Computed values

MACE-MPA-0 (machine-learned potential) gives V2MoO8 (Cmm2) (-1% [100] uniaxial strain) a V/N of 14.1 Å³/atom. Experiment gives unstrained V2MoO8 (Cmm2) a volume of 13.18 Å³/atom (diffraction).